Calculated properties

| Formula | Space group | Case | Theory | Remark | Average volume per atom [Å^3/atom] | expt. |
|---|---|---|---|---|---|---|
| delta′-NbN | P63/mmc | +0.75% uniaxial strain along [1-100] | HISS | - | 10.4 | unstrained NbN (P63/mmc): volume 10.55 Å³/atom (diffraction) |
| InAlSb2 | P2/m | - | DFT (PBEsol) | - | 25.9 | - |
| GeNi<sub>3</sub>Si<sub>2</sub> | P4mm | - | hybrid DFT (HSE06) | - | 12.5 | - |
| HfAg<sub>2</sub> | P6/mmm | - | optB86b-vdW | - | 18.1 | - |
| K<sub>3</sub>F<sub>2</sub>Br | Immm | - | DFT (r2SCAN) | - | 25.2 | - |
| TaPt<sub>2</sub> | I4/mmm | - | TM | - | 16.0 | TaPt2 (Cmcm): volume 15.90 Å³/atom (diffraction) |
| Cd<sub>3</sub>HgS<sub>2</sub>Se<sub>2</sub> | R3m | +2% (10-10) biaxial strain | r²SCANh | - | 27.6 | - |
| SrPdPt<sub>2</sub>O<sub>6</sub> | Cmmm | - | hybrid DFT (HSE06) | - | 12.1 | - |
| BaSrMo<sub>2</sub>O<sub>8</sub> | Pm | +0.8% (100) biaxial strain | DFT (r2SCAN) | - | 16.5 | - |
| MoNi | P4/nmm | - | HISS | - | 12.8 | - |
| InGa<sub>2</sub>P<sub>3</sub> | Cmc2<sub>1</sub> | +2.4% (100) biaxial strain | GFN1-xTB (tight binding) | - | 24.2 | - |
| SrAuCuGe<sub>2</sub> | I-4m2 | - | DFT (r2SCAN) | - | 20.0 | - |
| Zr<sub>2</sub>Ti<sub>2</sub>GeSi | P4mm | - | MACE-MPA-0 (machine-learned potential) | - | 17.9 | - |
| C11b Ti<sub>2</sub>Pd | - | +1.5% (110) biaxial strain | DFT (PBEsol) | - | 15.8 | unstrained Ti2Pd (I4/mmm): volume 16.00 Å³/atom (diffraction) |
| CsCu<sub>2</sub>BiCl<sub>6</sub> | R-3 | - | r²SCAN+D4 | - | 32.6 | - |
| Au<sub>2</sub>HgGeS<sub>2</sub>Se<sub>2</sub> | C2 | - | DFT (PBEsol) | - | 24.1 | - |
| PtPbSeTe | Pmn2<sub>1</sub> | - | SCAN+rVV10 | - | 24.9 | - |
| Y<sub>2</sub>ScAlN<sub>4</sub> | Pmmm | - | hybrid DFT (HSE06) | - | 12.5 | - |
| Y<sub>2</sub>LiSb<sub>4</sub> | P-4m2 | - | DFT (r2SCAN) | - | 25.8 | - |
| Ca<sub>2</sub>PbTe<sub>3</sub> | P-3m1 | - | DFT (r2SCAN) | - | 33.5 | - |
| BaNi2Sn2O7 | I4/mmm | - | rigid-ion Morse (force field) | not the ground state | 12.2 | - |
| nickel ditelluride | Pnnm | - | PET-OMat-S (machine-learned potential) | - | 22.7 | NiTe2 (P-3m1): volume 22.94 Å³/atom (diffraction) |
| AlB<sub>2</sub>N<sub>3</sub> | Cmc2<sub>1</sub> | P = 8 GPa | optB88-vdW | - | 7.2 | - |
| MgBePN3 | Cm | - | DFT (r2SCAN) | - | 9.4 | - |
| LaZn4Pd | F-43m | - | TM | - | 17.1 | - |
| ScInTe<sub>2</sub> | C2/m | - | BEEF-vdW | - | 32.4 | - |
| Ta<sub>3</sub>In | P4/mmm | +1.2% (100) biaxial strain | rev-vdW-DF2 | - | 19.0 | - |
| potassium metagallate | Pna2<sub>1</sub> | - | DFT (r2SCAN) | - | 15.3 | KGaO2 (Pbca): volume 15.07 Å³/atom (diffraction) |
| digallium pentatelluride | I4/m | - | DFT-LDA | - | 29.2 | - |
| In<sub>3</sub>Ga<sub>2</sub>Tl<sub>2</sub>P<sub>7</sub> | R3m | - | DFT (r2SCAN) | - | 24.6 | - |
| Sr<sub>2</sub>SbBr | R-3m | - | mBEEF | - | 38.1 | - |
| magnesium niobate | Amm2 | - | HISS | - | 16.9 | MgNb2O6 (Pbcn): volume 11.31 Å³/atom (diffraction) |